compound & space group & system & method & calculated VBM–CBM gap [eV] & experiment \\
\hline
rock-salt CaO & Fm-3m & - & evGW0 & 6.81 & band gap 7.0 eV \\
perovskite BaZrS$_3$ & No. 62 & start: r²SCAN & GW (G₀W₀@r2SCAN) & 1.91 & band gap 1.78 eV (powder, diffuse reflectance) \\
BeMoO$_4$ & No. 82 & - & HSE & 5.62 & - \\
CdTi4(AsO4)6 & R-3 & - & HSE & 4.83 & - \\
tetragonal NbO(PO$_4$) & - & - & HSE & 4.97 & - \\
CuReO$_4$ & No. 152 & - & HSE & 2.65 & - \\
Sr2TeSe & R-3m & - & r2SCAN+rVV10 & 2.12 & - \\
RbScTe2 & R-3m & - & HSE & 1.52 & - \\
CsTaSb$_2$ & No. 122 & - & HSE06+D3 & 0.44 & - \\
KNaPtSiTe4 & I4/mcm & - & HSE & 1.62 & - \\
Ca$_{23}$HgSb$_8$(BO$_3$)$_8$ & No. 187 & - & r2SCANh & 1.77 & - \\
AgAuF$_4$ & No. 36 & - & HSE & 2.75 & - \\
Cu$_3$ScTe$_3$ & No. 44 & - & HSE & 1.47 & - \\
Zn15SnP8N24 & P1 & - & r2SCANh & 2.12 & - \\
Ca$_4$AuSb$_2$ & No. 122 & - & r²SCAN & 0.00 & - \\
CsAg$_2$I$_3$ & No. 115 & - & r2SCAN+rVV10 & 2.41 & - \\